First-principles data

Ba<sub>3</sub>BAsS<sub>7</sub> (space group No. 62) (temp. 300 K) was studied in r2SCAN+rVV10, where its cubic forces at classical thermal displacements percent of harmonic equals 18, its four phonon percent of heat carrying phonons scattering equals 18 and its tunnelling percent of conductivity equals 38.

Within r2SCAN + SOC, Zr<sub>2</sub>Ni<sub>2</sub>AlSb (space group No. 122) (remark: The undoped crystal's own electrons and holes change the coefficient by 10 μV/K or more up to 10¹⁹ per cm³ at 600 K and up to 10²⁰ at 900 K, and the second set's often at heavier doping and lower temperature too. Those values, of which some even have their sign reversed, hang on the gap, and on giving electrons and holes the same relaxation time. HSE06 gives these bands a gap of 0.71 eV) is found to have a undoped conductivity over relaxation time (a, 600 K) of 0.028 ×10¹⁸ per Ω m s, a undoped conductivity over relaxation time (a, 900 K) of 0.46 ×10¹⁸ per Ω m s, a undoped conductivity over relaxation time (c, 600 K) of 0.022 ×10¹⁸ per Ω m s and a undoped conductivity over relaxation time (c, 900 K) of 0.38 ×10¹⁸ per Ω m s.

TlBa<sub>2</sub>(OH)<sub>7</sub> (space group No. 15) was studied in r2SCAN meta-GGA, where its vibrational free energy (50 K) equals 152 meV/atom, its vibrational free energy (100 K) equals 150 meV/atom, its vibrational free energy (200 K) equals 139 meV/atom, its vibrational free energy (298 K) equals 121 meV/atom, its vibrational free energy (600 K) equals 38 meV/atom and its vibrational free energy (1000 K) equals -120 meV/atom.

Within r2SCAN meta-GGA, thiogallate-type CdAl<sub>2</sub>S<sub>4</sub> is found to have a largest longitudinal e of 0.31 C/m², a largest longitudinal d of 4.9 pC/N, a largest shear d of 10.2 pC/N, a size of hydrostatic d of 0.0 pC/N, a largest longitudinal g of 70.9 mV m/N and a largest thickness coupling k2 of 1.6 %.

Within r2SCAN+U, Tm<sub>2</sub>Mn<sub>2</sub>O<sub>7</sub> (space group No. 227) (temp. 600 K) is found to have a frequency below which heat is carried in 100 nm grains (50%) of 80 cm-1 and a frequency below which heat is carried in 100 nm grains (90%) of 426 cm-1.

Within r2SCAN + SOC, electrons in CuCdGaS3 (space group Cm) (remark: The undoped crystal's own electrons and holes change the coefficient by 10 μV/K or more up to 10¹⁸ per cm³ at 900 K, and the second set's often at heavier doping and lower temperature too. Those values hang on the gap, and on giving electrons and holes the same relaxation time. r2SCAN usually makes a gap too narrow. HSE06 gives these bands a gap of 1.42 eV) is found to have a highest power factor over relaxation time (with a coefficient of at least 100 microvolt per K, 900 K) of 7.5 ×10¹⁰ W/(m K² s).

Ba<sub>3</sub>GeS<sub>5</sub> (space group No. 140) was studied in r2SCAN+rVV10, where its isochoric specific heat at 298 K equals 0.324 J/(g K).

BaCaMgAsP (space group No. 36) (temp. 600 K) was studied in r2SCAN+rVV10, where its median free path (heat carriers) equals 14 nm, its median speed (heat carriers) equals 2.2 km/s and its median lifetime (heat carriers) equals 5.4 ps.

RbScO2 (space group P63/mmc) was studied in r2SCAN meta-GGA (remark: without LO-TO splitting), where its highest zone-center phonon equals 601 cm⁻¹.

Within r2SCAN+rVV10 and r2SCAN, hexagonal Na3Sb (space group P63/mmc) is found to have a strongest infrared line of 109 cm-1, a strongest infrared line's intensity of 266 km/mol, a total infrared intensity of 542 km/mol and a highest polar longitudinal frequency of 209 cm-1.

Within r2SCAN meta-GGA, BaGeB<sub>2</sub>S<sub>6</sub> (space group No. 1) (temp. 600 K) is found to have a lattice thermal conductivity of 1.7 W/(m K), an isotopically pure lattice thermal conductivity of 1.7 W/(m K), a lattice thermal conductivity in 100 nm grains of 1.3 W/(m K), a lattice thermal diffusivity of 0.86 mm²/s, an isochoric heat capacity of 1.96 MJ/(m³ K) and a heat capacity weighted anharmonic linewidth percent of frequency of 2.7.

Within r2SCAN+U, CrMoSiO<sub>6</sub> (space group No. 102) is found to have a highest phonon frequency of 857 cm-1, a mean phonon frequency of 466 cm-1, a Debye temperature of the mean phonon frequency of 894 K, a widest phonon gap of 0 cm-1, a zero point energy of 86.6 meV/atom and an isochoric specific heat at 298 K of 0.547 J/(g K).

Within r2SCAN + SOC, BeZnGe<sub>2</sub>As<sub>4</sub> (space group No. 121) (remark: The undoped crystal's own electrons and holes change the coefficient by 10 μV/K or more up to 10¹⁹ per cm³ at 300 K, up to 10²⁰ at 600 K and up to 10²⁰ at 900 K, and the second set's often at heavier doping and lower temperature too. Those values, of which some even have their sign reversed, hang on the gap, and on giving electrons and holes the same relaxation time. r2SCAN can close a real gap. HSE06 gives these bands a gap of 0.37 eV) is found to have a undoped carriers of each sign (300 K) of 2.2e+18 per cm³, a undoped carriers of each sign (600 K) of 9e+18 per cm³ and a undoped carriers of each sign (900 K) of 2.1e+19 per cm³.

CuGa2AsS2 (space group I-4m2) was studied in r2SCAN meta-GGA (remark: signs depend on the cell's orientation), where its piezoelectric strain coefficient (d15) equals 0.1 pC/N and its piezoelectric strain coefficient (d31) equals -0.7 pC/N.

Within HSE06 + SOC, holes in SnSe2 (space group R-3m) is found to have a Seebeck coefficient at 600 K (doping 1e+18 per cm³) of 787 μV/K, a Seebeck coefficient at 600 K (doping 1e+19 per cm³) of 591 μV/K, a Seebeck coefficient at 600 K (doping 1e+20 per cm³) of 393 μV/K and a Seebeck coefficient at 600 K (doping 1e+21 per cm³) of 197 μV/K.

Ru<sub>4</sub>RhAl<sub>5</sub> (space group No. 123) was studied in r2SCAN meta-GGA, where its superconducting gap equals 0.019 meV, its London penetration depth equals 35 nm, its coherence length equals 4700 nm, its Sommerfeld coefficient with phonon enhancement equals 21 mJ/(K² mol of formula units), its states of both spins at Fermi level equals 0.67 per eV per atom and its plasma energy equals 6.6 eV.

Within r2SCAN+U, Sr<sub>3</sub>Ni<sub>2</sub>O<sub>6</sub> (space group No. 167) is found to have a mean phonon frequency (Sr) of 154 cm-1, a mean phonon frequency (Ni) of 268 cm-1 and a mean phonon frequency (O) of 403 cm-1.

Within r2SCAN+U+rVV10 and HSE06, RbVCl<sub>3</sub> (space group No. 194) is found to have an electronic permittivity of 2.93, an ionic permittivity of 3.84, a refractive index of 1.71, a birefringence of 0.115, a reflectance below the gap of 0.069 and an electronic polarisability of 11.8 Å³ per formula unit.

Cu<sub>2</sub>ZnSiTeSe<sub>3</sub> (space group No. 8) was studied in r2SCAN + SOC (remark: The undoped crystal's own electrons and holes change the coefficient by 10 μV/K or more up to 10¹⁸ per cm³ at 600 K and up to 10¹⁹ at 900 K, and the second set's often at heavier doping and lower temperature too. Those values, of which some even have their sign reversed, hang on the gap, and on giving electrons and holes the same relaxation time. r2SCAN usually makes a gap too narrow. HSE06 gives these bands a gap of 1.27 eV), where its undoped carriers of each sign (600 K) equals 4.1e+16 per cm³ and its undoped carriers of each sign (900 K) equals 8.6e+17 per cm³.

Mg<sub>4</sub>MnSe<sub>5</sub> (space group No. 82) was studied in r2SCAN+rVV10 (remark: without LO-TO splitting), where its highest zone-center phonon equals 298 cm⁻¹.

Within r2SCAN meta-GGA, CsSbO2 (space group C2/c) is found to have a computed band gap of 2.76 eV.

CoPdTeO<sub>6</sub> (space group No. 163) (temp. 300 K) was studied in r2SCAN+U, where its lattice thermal conductivity (a) equals 17 W/(m K), its lattice thermal conductivity (b) equals 17 W/(m K) and its lattice thermal conductivity (c) equals 8.3 W/(m K).

Within r2SCAN+U and HSE06, ZnNi2AsO6 (space group P1) (remark: signs depend on the cell's orientation) is found to have a piezoelectric stress coefficient (e11) of 0.24 C/m², a piezoelectric stress coefficient (e12) of 0.04 C/m², a piezoelectric stress coefficient (e13) of -0.03 C/m², a piezoelectric stress coefficient (e14) of 0.00 C/m², a piezoelectric stress coefficient (e15) of -0.97 C/m² and a piezoelectric stress coefficient (e16) of 0.50 C/m².

Ba<sub>4</sub>HfS<sub>6</sub> (space group No. 167) (temp. 600 K) was studied in r2SCAN+rVV10, where its median free path (heat carriers) equals 17 nm, its median speed (heat carriers) equals 2.2 km/s and its median lifetime (heat carriers) equals 6.1 ps.

Within HSE06 + SOC, n-type carriers in NaInS<sub>2</sub> (space group No. 166) is found to have a Seebeck coefficient at 300 K (doping 1e+18 per cm³) of -478 μV/K, a Seebeck coefficient at 300 K (doping 1e+19 per cm³) of -284 μV/K, a Seebeck coefficient at 300 K (doping 1e+20 per cm³) of -113 μV/K and a Seebeck coefficient at 300 K (doping 1e+21 per cm³) of -31 μV/K.

SrRuO<sub>3</sub> (space group No. 62) was studied in r2SCAN meta-GGA, where its magnetic moment equals 0.40 μB per atom. When it is measured, the saturation moment per atom is 0.32 μB (orthorhombic perovskite, single crystal, magnetization).

AuBrF<sub>6</sub> (space group No. 4) was studied in r2SCAN+rVV10 and r2SCAN, where its elastic constant (C44) equals 9.3 GPa, its elastic constant (C55) equals 7.7 GPa, its elastic constant (C66) equals 4.6 GPa, its elastic constant (C15) equals 4.2 GPa, its elastic constant (C25) equals 2.8 GPa and its elastic constant (C35) equals -2.8 GPa.

Within r2SCAN meta-GGA, γ-Y<sub>2</sub>Si<sub>2</sub>O<sub>7</sub> (space group No. 14) is found to have a highest polar longitudinal frequency of 1151 cm-1.

Valence-band holes in NbO<sub>2</sub> (space group No. 12) was studied in HSE06 + SOC, where its Seebeck coefficient at 900 K (doping 1e+18 per cm³) equals -130 μV/K, its Seebeck coefficient at 900 K (doping 1e+19 per cm³) equals -118 μV/K, its Seebeck coefficient at 900 K (doping 1e+20 per cm³) equals 15 μV/K and its Seebeck coefficient at 900 K (doping 1e+21 per cm³) equals 169 μV/K.

Within r2SCAN+U, K<sub>2</sub>Fe(SO<sub>4</sub>)<sub>2</sub>·2H<sub>2</sub>O (space group No. 2) is found to have a rms displacement at 298 K (K, a) of 0.157 Å, a rms displacement at 298 K (K, b) of 0.128 Å, a rms displacement at 298 K (K, c) of 0.152 Å, a rms displacement at 298 K (Fe, a) of 0.097 Å, a rms displacement at 298 K (Fe, b) of 0.109 Å and a rms displacement at 298 K (Fe, c) of 0.108 Å.

chalcopyrite AgAlSe<sub>2</sub> (space group No. 122) was studied in r2SCAN meta-GGA, where its rms displacement at 298 K (Ag, c) equals 0.187 Å, its rms displacement at 298 K (Ag, perpendicular to c) equals 0.175 Å, its rms displacement at 298 K (Al, c) equals 0.110 Å, its rms displacement at 298 K (Al, perpendicular to c) equals 0.110 Å, its rms displacement at 298 K (Se, c) equals 0.129 Å and its rms displacement at 298 K (Se, perpendicular to c) equals 0.116 Å.

Heusler Cu<sub>2</sub>HfAl (space group No. 225) was studied in PBEsol + SOC, where its electron phonon coupling lambda equals 0.33, its three lowest branches share of lambda equals 60 %, its superconducting temperature equals 0.00 K, its superconducting temperature anisotropic equals 0.00 K, its Sommerfeld coefficient with phonon enhancement equals 3.9 mJ/(K² mol of formula units) and its states of both spins at Fermi level equals 0.31 per eV per atom.